ordered Cd0.5Hg0.25Zn0.25Te (space group Cm) (under +4.5% shear between [001] and [010]) was studied in HSE06, where its calculated band gap equals 1.04 eV.

Within HSE06, GaPd6Ba2As (space group R-3m) (uniaxial strain ∥ [0001]: -1.5%) is found to have an energy relative to the unstrained cell of 0.951 meV/atom and a uniaxial stress, positive in tension of -0.890 GPa.

C8O4Te2 (space group Pnnm) was studied in r2SCAN+D3(BJ), where its lowest optical phonon at the zone centre (negative if imaginary) equals 20.46 cm⁻¹.

Within MACE-MPA-0 (machine-learned potential), V6RuPd (space group Pm-3) is found to have a bulk modulus of 186 GPa.

Within PBEsol, MnPdNiGa (space group I-4m2) (+2% biaxial strain in the (001) plane, other dimensions held) is found to have a mean distance to the nearest neighbour of 2.631 Å, a shortest distance from Ga to its first shell of neighbours of 2.631 Å and a longest distance from Ga to its first shell of neighbours of 2.752 Å.

Within AM05, Ca4Pt4AlCd (space group Pmmm) (remark: doubtful: it includes the strain energy of another functional's geometry) is found to have an energy of formation of -0.81 eV per atom.

AlTiO3 (space group Pnma) (uniaxial strain ∥ [010]: +3%) was studied in vdW-DF2, where its net moment equals 0.20 μB per atom.

Bi5InBa2 (space group I4mm) (-3.6% strain along the [110] axis, no transverse cell relaxation) was studied in PBEsol, where its mean distance to the nearest neighbour equals 3.368 Å, its shortest distance from Ba to its first shell of neighbours equals 3.477 Å and its longest distance from Ba to its first shell of neighbours equals 3.606 Å.

Within PET-OMat-S+D3(BJ) (machine-learned potential), Ag2ZnSiTe4 (space group I-4) (on the lattice of Na2ZnSiTe4) is found to have a bulk modulus of 22 GPa.

Within PET-OMat-S (machine-learned potential), FeS (space group P-6m2) (remark: not the ground state) is found to have a volume of 13.7 Å³ per atom. Measurements on FeS (P-62c) find a volume of 15.10 Å³/atom (diffraction).

V5Se4 (space group I4/m) (under biaxial strain of +2.25% in the (001) plane, other dimensions fixed) was studied in MVS, where its calculated band gap equals 0.00 eV.

Within MACE-MPA-0+D3(BJ) (machine-learned potential), C3H5AuClN (space group P2_1/m) (remark: doubtful: it relaxed to a cell whose proportions differ from the given one's by over 8%) is found to have a volume of 13.6 Å³ per atom.

Within r2SCAN, Ca2Nb2SnGe (space group Cmcm) (+1% uniaxial strain along [010]) is found to have a lattice constant a of 5.824 Å, a lattice constant b of 16.77 Å, a lattice constant c of 5.816 Å, a density of 5.347 g/cm³, a mean distance to the nearest neighbour of 2.902 Å and a shortest distance from Sn to its first shell of neighbours of 2.931 Å.

Within vdW-DF2, Ni3Ru2CoSi6 (space group P4mm) is found to have a density of states within about 0.4 eV of the Fermi level of 0.531 states/eV per atom.

ordered NiWSi1.5Ge0.5 (space group P4mm) was studied in HSE06, where its volume equals 12.9 Å³ per atom.

Within r2SCAN, GaNaPH (space group P6_3mc) is found to have a median energy of the optical transitions of 5.048 eV.